Simulation summary

Calculations on PbCdSe2 (P3m1, trigonal) with DFT (PBEsol) yield a mean electron effective mass of 0.34 electron masses. In the lab, unstrained SnS1.25Se0.75 (alloy, P-3m1) shows an optical gap of 1.71 eV (300 K, piezoreflectance). Calculations on Sn4S5Se3 (R3m) (-1.6% biaxial strain in the (0001) plane) with HSE06@PBE yield a calculated smallest direct gap of 1.047 eV. Calculations on Mo3Mn3Pt2 (P-6m2) (+1.6% uniaxial strain along [1-100]) with PET-MAD-S 1.6 (machine-learned potential) yield an energy relative to the unstrained cell of 2.208 meV/atom and a uniaxial stress, positive in tension of 3.210 GPa. Calculations on ZrTiO4 (I-4m2, tetragonal) with DFT (LDA) (remark: doubtful) yield a lowest optical phonon at the zone centre (negative if imaginary) of -94.14 cm⁻¹. Calculations on filled skutterudite YOs4P12 with DFT (PBEsol) yield a formation energy of -0.65 eV per atom. In the lab, SiO2 (P42/mnm) shows an optical gap of 8.75 eV (single crystal, 290 K, optical absorption threshold). With B3LYP, we obtain for stishovite (SiO2) (P4_2/mnm, tetragonal) a calculated smallest direct gap of 7.448 eV. With WC, we obtain for Ni3Cu3Sn2 (Pmm2, orthorhombic) a density of states within about 0.2 eV of the Fermi level of 0.546 states/eV per atom. With PET-MAD-S 1.6 (machine-learned potential), we obtain for Ga2AsSb (Ima2, orthorhombic) an energy relative to the R3m order of -2.066 meV/atom.